Calculated properties

CSiO4 (space group F-43m) by DFT-PBEsol -> calculated lowest direct bandgap 5.855 eV
wurtzite CdS (space group P63mc, no. 186), applied [0001]–[1-100] shear of +2.25% by CHGNet 0.3.0 (machine-learned potential) (remark: without LO-TO splitting) -> top zone-centre optical mode 264 cm^-1; vs experiment: CdS (F-43m): highest zone-centre phonon = 246 cm⁻¹ (film, 4.1 nm, 100 K, in situ resonant Raman)